Simulation summary

Within r²SCAN+rVV10, CaIn (space group I4/mmm) is found to have an enthalpy of formation of -0.6 eV/atom.
Within r2SCAN meta-GGA, Hf6NiSb2 (space group P-62m) is found to have an enthalpy of formation of -0.6 eV/atom.
Rb3YF6 (space group P21/c) was studied in r²SCAN0, where its enthalpy of formation equals -3.6 eV/atom.
SrAl₉ZrO₁₅(BO₃) (space group P6₃) was studied in r2SCAN meta-GGA, where its enthalpy of formation equals -3.3 eV/atom.
TlAgCd2Se4 (space group Cm) was studied in r²SCAN+rVV10, where its enthalpy of formation equals -0.5 eV/atom.
Within r2SCAN meta-GGA, Gd₂CI (space group P6₃/mmc) is found to have an enthalpy of formation of -0.9 eV/atom.
InSn₄Bi (space group C2/m) was studied in r2SCAN meta-GGA, where its enthalpy of formation equals 0.2 eV/atom.
Within r2SCAN meta-GGA, W₂O₄(PO₄) (space group P2₁2₁2₁) is found to have an enthalpy of formation of -2.3 eV/atom.
HfZrS₆ (space group Pm) was studied in r²SCAN+rVV10, where its enthalpy of formation equals -1.4 eV/atom.
Within r2SCAN meta-GGA, Zn (space group Fm-3m) (no spin) is found to have an enthalpy of formation of 0.0 eV/atom.
Within HSE06 hybrid DFT, BiTa₃O₉ (space group P2₁/m) is found to have an enthalpy of formation of -2.6 eV/atom.
VRu₄Ga₃ (space group R3̄m) was studied in r2SCAN meta-GGA, where its enthalpy of formation equals -0.4 eV/atom.
RbLa₂Ag₃Te₈ (space group P4mm) was studied in r²SCAN+rVV10, where its enthalpy of formation equals -0.9 eV/atom.
Within r2SCAN meta-GGA, TaNb₁₂In₃ (space group Pmmm) is found to have an enthalpy of formation of -0.1 eV/atom.
Experimentally, CaSiO3 (P-1) has a formation enthalpy of -1635 kJ/mol, or -3.389 eV/atom (298 K, Kubaschewski's thermochemical tables). Within r²SCANh, wollastonite (CaSiO₃) (space group P1̄) is found to have an enthalpy of formation of -3.3 eV/atom.
Within r2SCAN meta-GGA, NaPd2Tl3 (space group Cmcm) is found to have an enthalpy of formation of -0.2 eV/atom.
MnBe₃ (space group P4/mmm) was studied in r2SCAN meta-GGA, where its enthalpy of formation equals -0.1 eV/atom.
Within r²SCAN+rVV10, Be2Sn2As3P (space group C2) is found to have an enthalpy of formation of -0.3 eV/atom.
Within r²SCAN+rVV10, Rb₂TeO₄ (space group P2₁/c) is found to have an enthalpy of formation of -1.6 eV/atom.
Within r2SCAN meta-GGA, ZrPtSi (space group Pnma) is found to have an enthalpy of formation of -1.2 eV/atom.
Within r²SCAN+rVV10, YZr₂Sn (space group Cmcm) is found to have an enthalpy of formation of -0.6 eV/atom.
CdMoTeO₆ (space group P4̄2₁m) was studied in r2SCAN meta-GGA, where its enthalpy of formation equals -1.6 eV/atom.
ZnAlAsSe (space group R3m) was studied in r²SCAN+rVV10, where its enthalpy of formation equals -0.7 eV/atom.
Dy₄GaS₂ (space group Cmcm) was studied in r2SCAN meta-GGA, where its enthalpy of formation equals -1.6 eV/atom.